Calculated properties

Within r²SCAN with the RPA's correction, Cu6ZnSi (copper zinc silicide) (#187) is found to have a RPA-corrected average energy of a set of vacancies of 0.81 eV.
Within r²SCAN+U, Li7W5O16 (P1) is found to have an enthalpy of formation of -2.2 eV atom⁻¹.
Within the study of a defect (r²SCAN, against HSE06's band edges, with one trapped carrier's self-interaction removed), a tantalum-on-tellurium substitution (TaTe) in O5Te2 (#4) is found to have a formation energy of the defect with the Fermi level at mid-gap, under growth conditions that favour it of 0.89 eV.
Within r²SCAN, ScMn6Ge6 (scandium manganese germanide) (#191) is found to have a crystal density of 7.32 g/cm³, an energy relative to competing phases of 3 meV per atom, an atomization energy per atom of 3.88 eV atom⁻¹ and an electronic DOS g(E_F) of 0.23 per eV per atom.
Ge16HgO48Zn15 (#146) was studied in r²SCANh, where its theoretical band-gap energy equals 3.8 eV.
Within HSE, AlCa8Mn8O32Si7 (#1) is found to have a theoretical band-gap energy of 2.5 eV.
Within r²SCAN, Ba24Nb15O64Sb (#160) is found to have a mean atomic volume of 17 Å³ per atom.
Within HSE, Mg2O5Te (#63) is found to have an enthalpy of formation of -1.9 eV atom⁻¹.
Within r²SCAN, the intermetallic Fe5Ni7(113) surface (#123) (slab: large) is found to have an E_ads(H) from r2SCAN of -0.689 eV, an E_ads of CO (r2SCAN) of -1.61 eV and a r²SCAN adsorption energy difference ΔE_H − ΔE_CO of 0.92 eV.
Within revTPSS, CrB-type ScSi (#63) is found to have a mean atomic volume of 18 Å³ per atom.
Within r²SCAN, AsCaRh6Si3 (#187) is found to have a net magnetization of 0.0 μB/atom.
breyite (CaO3Si) (#2) was studied in r²SCAN+rVV10 (remark: or more), where its hole effective mass in the heaviest direction equals 50 mₑ.
Within r²SCAN, interstitial sulfur (S_i) in B2Co9Ge4 (#121) (remark: with the framework broken) is found to have an interstitial sulfur binding energy of -1.75 eV.
The (10-11) surface plane of Ag12HgS6 (silver mercury sulfide) (#148) was studied in the study of adsorption in HSE06+D4 (starting from r²SCAN's structures), where its E_ads of CO (HSE06+D4) equals -0.33 eV.
The (112) surface plane of Tl2Hg5Te8 (thallium mercury telluride) (#119) was studied in r²SCAN+rVV10, where its γ_surf equals 0.3 J/m².
Within HSE, AlTaO4 (P2/c) is found to have a theoretical band-gap energy of 5.3 eV.
ZnAl4S7 (zinc aluminum sulfide) (#31) was studied in an optimally tuned hybrid with spin-orbit coupling, where its theoretical band-gap energy equals 5.3 eV.
La2OSc2Si2 (#139) was studied in r²SCAN, where its rigidity modulus equals 56 GPa and its modulus of elasticity equals 137 GPa.
Within G₀W₀@r²SCAN (with r²SCAN's spin-orbit coupling added), Cs2P3 (cesium phosphide) (#69) is found to have a theoretical min. direct gap (G0W0, incl. SOC) of 2.05 eV and a theoretical E_g,dir − E_g (G0W0+SOC) of 0.00 eV.
Within r²SCAN, Bi8O32Sb7Ta (#2) is found to have a mean atomic volume of 13 Å³ per atom.
Within r²SCAN+rVV10, orthorhombic BaGe2 is found to have an enthalpy of formation of -0.6 eV atom⁻¹.
Within r²SCAN+rVV10, InTe2 (indium telluride) (#12) is found to have a B_0 of 27 GPa.
Ba2MgF6 (barium magnesium fluoride) (#139) was studied in an estimate of Ce³⁺'s light (r²SCAN+U ΔSCF and a learned potential's force constants), where its Ce(III) luminescence Stokes shift (est.) equals 0.58 eV and its predicted full width at half maximum of each of the two Ce³⁺ emission sub-bands at room temperature equals 300 meV.
CdSiAsP (I212121) was studied in HSE, where its theoretical band-gap energy equals 1.9 eV.
Interstitial aluminum (Al_i) in GeSiTi (#15) was studied in r²SCAN (remark: with one Si atom pushed out of its site, with the framework broken), where its interstitial aluminum binding energy equals -2.65 eV.
Within r²SCAN, ZrNb2C2 (zirconium niobium carbide) (#164) is found to have a crystal density of 7.23 g/cm³, an energy relative to competing phases of 76 meV per atom, an atomization energy per atom of 7.42 eV atom⁻¹ and an electronic DOS g(E_F) of 0.61 per eV per atom.
Ca3ClH5 (#63) was studied in r²SCAN, where its net magnetization equals 0.0 μB/atom.
Within r²SCAN, MnCoGa (P-3m1) is found to have a B_0 of 129 GPa.
Within r²SCAN+rVV10, the Sb3Se6Te(10-2) surface (#11) is found to have a γ_surf of 0.2 J/m².
K3GdF6 (potassium gadolinium fluoride) (#14) was studied in r²SCAN, where its mean atomic volume equals 19 Å³ per atom.
Within r²SCAN, beta-O8Pb3V2 is found to have a theoretical band-gap energy of 3.2 eV.
Within GGA-PBEsol, Y4BiTe3 (yttrium bismuth telluride) (#139) is found to have a crystal density of 6.87 g/cm³, an energy relative to competing phases of 19 meV per atom and an electronic DOS g(E_F) of 0.52 per eV per atom.